DFT results

Task: estimate the GGA-PBEsol result for SrPbHf2O6 (space group Pmm2, orthorhombic) (fixed BaPbHf2O6 cell) (remark: doubtful).
Answer: mean electron effective mass 1.12 electron masses

Task: estimate the DFT-LDA result for Mg2ZnO3 (space group P-6m2) (+1% biaxial strain in the (0001) plane, other dimensions held).
Answer: mean electron effective mass 0.28 electron masses

Task: estimate the r²SCAN result for PtNi3Al4 (space group P4/mmm, tetragonal) (+5.4% [001]/[110] shear strain).
Answer: mean distance to the nearest neighbour 2.443 Å, shortest distance from Pt to its first shell of neighbours 2.575 Å and longest distance from Pt to its first shell of neighbours 3.126 Å

Q: What does DFT-LDA give for SiC3 (space group Pmm2, orthorhombic) (8 GPa) (remark: doubtful: it relaxed to a cell whose proportions differ from the given one's by over 8%)?
A: The density of states within about 0.2 eV of the Fermi level is 0.134 states/eV per atom.

Q: What does PBE+D3(BJ) give for NdOI (space group P4/nmm, tetragonal) (2 GPa)?
A: The lattice constant a is 4.023 Å, the lattice constant c is 8.466 Å, the density is 6.959 g/cm³, the mean distance to the nearest neighbour is 2.660 Å, the shortest distance from O to its first shell of neighbours is 2.313 Å and the longest distance from O to its first shell of neighbours is 2.313 Å.
As measured, NdOI (PbFCl type, P4/nmm) at ambient pressure has a = 4.056, c = 9.183 Å.

Task: estimate the r²SCAN result for In3AlSb4 (space group Cm, monoclinic) (ordered Cm structure with 38% unlike-atom pairs).
Answer: density 5.289 g/cm³, mean distance to the nearest neighbour 2.765 Å, lattice constant a 29.93 Å, lattice constant b 4.575 Å, lattice constant c 7.904 Å and β of the conventional cell 94.99 °

Task: estimate the HSE result for a 2D form of hafnium triselenide.
Answer: electron affinity 4.7 eV

Q: What does HSE give for ScLaAl2O6 (space group P-3m1, trigonal)?
A: The calculated smallest direct gap is 5.435 eV.

Q: What does SevenNet-l3i5 (machine-learned potential) give for aluminum orthoniobate (space group Cmmm, orthorhombic) (uniaxial strain ε = +3% along [001])?
A: The volume is 11 Å³ per atom.

Task: estimate the GGA-PBE result for CsBa2AsBr2 (space group P-6m2).
Answer: lattice constant a 4.719 Å, lattice constant c 13.11 Å, density 4.218 g/cm³, mean distance to the nearest neighbour 3.441 Å, shortest distance from As to its first shell of neighbours 3.282 Å and longest distance from As to its first shell of neighbours 3.282 Å

Task: estimate the GGA-PBEsol result for Hf2NbO6 (space group P-3m1, trigonal) (uniaxial strain ε = -0.75% along [1-100]).
Answer: mean transverse strain 0.299 %

Task: estimate the r²SCAN result for copper thiogallate (space group Pmm2, orthorhombic).
Answer: energy relative to the I-42d order 10.21 meV/atom

Q: What does PBE+U give for CsRb2Cr2F9 (space group P63/mmc, hexagonal)?
A: The largest spin moment on one atom is 2.900 μB.

Task: estimate the rev-vdW-DF2 result for CuZnO2 (space group P4/nmm).
Answer: density 5.412 g/cm³, mean distance to the nearest neighbour 1.974 Å, lattice constant a 3.896 Å, lattice constant c 6.506 Å and mean distance from the Cu site to its 4 nearest neighbours 1.967 Å

Q: What does optB88-vdW give for BST 50/50 (space group P4mm, tetragonal)?
A: The hole mass (harmonic mean over directions) is 1.202 m_e.

Task: estimate the AM05 result for Ti2NbN3 (space group P-3m1, trigonal).
Answer: density of states within about 0.2 eV of the Fermi level 0.459 states/eV per atom

Q: What does PBE+D3(BJ) give for InAlSb2 (space group Amm2, orthorhombic) (+3% [100]/[010] shear strain) (remark: doubtful: it relaxed to a cell whose proportions differ from the given one's by over 8%)?
A: The calculated band gap is 0.0 eV.

Task: estimate the GGA-PBE result for GaInAsSb (space group C2/m, monoclinic) (6 GPa).
Answer: volume 22 Å³ per atom

Q: What does optB88-vdW give for Sn3SSe5 (space group P3m1, trigonal)?
A: The formation energy is -0.3 eV per atom.

Q: What does PET-MAD-S 1.6+D3(BJ) (machine-learned potential) give for rhombohedral barium metatitanate (+3% (0001) biaxial strain)?
A: The volume is 14 Å³ per atom.
Experimentally, unstrained BaTiO3 (R3m) has a volume of 12.84 Å³/atom (diffraction).

Task: estimate the GGA-PBEsol result for Si3Ge2Sn (space group P3m1) (+2.25% uniaxial strain along [1-100]).
Answer: volume 23 Å³ per atom

Task: estimate the PET-OMat-S (machine-learned potential) result for YScNi2Ga10 (space group Pmmm, orthorhombic).
Answer: formation energy -0.4 eV per atom

Task: estimate the GGA-PBE result for Pb2BiTaO6 (space group P4/mmm, tetragonal) (fixed Ba2BiTaO6 cell).
Answer: mean distance to the nearest neighbour 2.264 Å and mean distance from the Pb site to its 12 nearest neighbours 3.072 Å

Task: estimate the EAM (force field) result for FePd (space group Pm-3m) (remark: not the ground state; without LO-TO splitting).
Answer: highest zone-center phonon frequency 226 cm⁻¹